| crystal | space group | case | functional | result | experimental value |
|---|---|---|---|---|---|
| SrCuYS3 | Cmcm | - | r²SCAN | electron band mass 0.65 mₑ | - |
| Al₂GaN₃ | I4/mmm | +0.8% biaxial strain parallel to (001) | DFT-LDA | calculated VBM–CBM gap 2.46 eV | Al2GaN3 (alloy, P63mc): band gap 4.87 eV (film, optical transmittance and reflectance) |